1. Cu2TlTe2 [I4/mmm], Cd substituting for Cu, 1 in 10: r2SCAN cell length a 4.085 Å, lattice parameter c 15.45 Å, ⟨d⟩ from the doped site to its 8 NNs 2.895 Å, change in average atomic volume 3.230 %
2. pyrite-type ZnSe2 [Pa-3], (110) surface, 6.6 Å film: PBE0@PBE conduction band minimum below the vacuum level 3.6 eV
3. Al4PAs3 [Cm, no. 8], (010)-oriented surface, 6.0 Å film: r2SCAN average nearest-neighbour interatomic distance 2.387 Å, vertical distance between the film's topmost and bottommost nuclei 4.415 Å, minimum interatomic distance 2.300 Å
4. Zn2SeTe [R3m], (11-20) surface, 6.3 Å film: PBE calculated VBM–CBM gap 1.7 eV; vs expt.: bulk ZnSe0.5Te0.5 (alloy, F-43m): band gap 2.12 eV
5. TiZrSi2, (100) slab, about 8 Å thick (on the ordered crystal's own axes): PBEsol density of states N(E) averaged over approximately EF ± 0.2 eV 0.582 states/eV per atom
6. wurtzite MgO [P63mc, no. 186], (11-20)-oriented surface, 8.3 Å film: r2SCAN surface energy per unit area 1.6 J m⁻²; vs expt.: MgO (Fm-3m): mean surface energy 1.04 J/m² (powder, smoke particles, heat of solution)
7. AlGaIn2N4 [Cm, no. 8], (010)-oriented surface, 6.7 Å film: HSE06@PBE conduction band minimum below the vacuum level 4.3 eV
8. NiSiAs [F-43m, no. 216]: PET-OMat-S (machine-learned potential) lowest zone-center optical phonon frequency (negative if imaginary) 187.3 cm-1
9. Se2S7 [P1, no. 1]: PBEsol+D3 (remark: doubtful) hole conductivity effective mass (directional harmonic mean) 0.563 m_0
10. Ti3O5 [Cmcm]: MACE-MPA-0 (machine-learned potential) average volume per atom 12 Å³ per atom; vs expt.: volume 10.77 Å³/atom (diffraction)
11. ThSiO4 [I41/amd]: MACE-MPA-0 (machine-learned potential) compression modulus 157 GPa
12. tetragonal ZrO2: WC calculated largest spacing between adjacent energy levels near the Fermi level 3.907 eV, calculated energy gap between occupied and unoccupied states 3.907 eV; vs expt.: band gap 5.8 eV (tetragonal)
13. MoSeS [C2/m], sheet, 1 layer: LDA conduction band minimum below the vacuum level 4.3 eV
14. Sn3TiS6Se2 [Cm, no. 8], substitutional Br impurity at the Se site (next to 2 Sn and 1 Ti), 1 in 4: SCAN (remark: doubtful: it includes the strain energy of another functional's geometry) substitution energy E_sub -0.9 eV
15. ZrS2 [Pca21, no. 29], (100)-oriented surface, 12.8 Å film: HSE06 conduction band minimum below the vacuum level 2.7 eV
16. Na2H [P-3m1, no. 164]: PBE density of states N(E) averaged over approximately EF ± 0.4 eV 0.196 states/eV per atom
17. BiSeI [Pnma, no. 62], (010)-oriented surface, 4.2 Å film: PBE+D3(BJ) calculated Eg (direct) 2.066 eV; vs expt.: BiSeI (Pnma): smallest direct gap 1.39 eV (film, room-temperature photoluminescence peak)
18. Ga4Al2Tl6S3Se9 [Cm, no. 8]: HSE06@PBE calculated VBM–CBM gap 0.8 eV
19. alpha-LiFeO2-type InLiO2, (001)-oriented surface, 9.3 Å film: PBEsol calculated VBM–CBM gap 1.1 eV; vs expt.: InLiO2 (I41/amd): optical gap 4.0 eV (from a Tauc plot, at an unstated temperature, by diffuse reflectance, on a powder)
20. Zr7HfN8 [C2/m, no. 12]: r2SCAN+D3(BJ)-ATM density of states N(E) averaged over approximately EF ± 0.4 eV 0.336 states/eV per atom
21. Sn3Mg2O8 [P63mc, no. 186], substitutional Au impurity at the Mg site (6-fold site), 1 in 4: HSE06 calculated largest spacing between adjacent energy levels near the Fermi level 0.933 eV, calculated energy gap between occupied and unoccupied states 0.000 eV, total spin moment per cell 1.008 μB, largest on-site spin moment 0.550 μB
22. Nb5Te4 [I4/m, no. 87], neutral C at an interstitial site, 27-atom cell: PBE density of states N(E) averaged over approximately EF ± 0.4 eV 0.604 states/eV per atom
23. GaIn2As2Sb [Cm, no. 8], (010)-oriented surface, 8.6 Å film: r2SCAN surface energy per unit area 0.5 J m⁻²
24. SnScSe2I [I-4m2, no. 119], (100)-oriented surface, 4.5 Å film: PBE surface energy per unit area 0.2 J m⁻²
25. ZrHfN2 [P4/mmm, no. 123], (110)-oriented surface, 4.5 Å film: PBE density of states N(E) averaged over approximately EF ± 0.2 eV 0.460 states/eV per atom
26. Al3Ga3As3SbP2 [P31m, no. 157], substitutional Si impurity at the Ga site, 1 in 9: r2SCAN cell length a 6.933 Å, lattice parameter c 6.542 Å, ⟨d⟩ from the doped site to its 4 NNs 2.407 Å, change in average atomic volume -0.084 %
27. ZrMoS4 [P-6m2], As substituting for S (next to 3 Zr), 1 in 16: PBE+D3(BJ) density of states N(E) averaged over approximately EF ± 0.4 eV 0.302 states/eV per atom
28. CdZnS2 [R3m], neutral Cd vacancy, 28-atom cell, from the pure elements: LDA ΔEf 3.6 eV
29. calcite-type ScBO3 [R-3c, no. 167], substitutional Ge impurity at the B site, 1 in 6: PBE cell length a 4.878 Å, lattice parameter c 15.47 Å, ⟨d⟩ from the doped site to its 3 NNs 1.815 Å, change in average atomic volume 3.242 %
30. β-Si3N4 [P63/m, no. 176], (0001)-oriented surface, 5.8 Å film: LDA (remark: doubtful: it includes the strain energy of another functional's geometry) surface energy per unit area 3.1 J m⁻²; vs expt.: Si3N4 (phase not stated): mean surface energy 1.8 J/m² (powder, clean, not oxidised)
31. YSc2In2N5 [C2/m], (110) surface, 9.4 Å film: rVV10 ionisation energy 4.2 eV
32. Li3N [P6/mmm, no. 191]: PBEsol (remark: doubtful) ⟨ε∞⟩ 6.005, polarization-averaged long-wavelength refractive index 2.450; vs expt.: refractive index 2.12 (at 589 nm, only one index listed)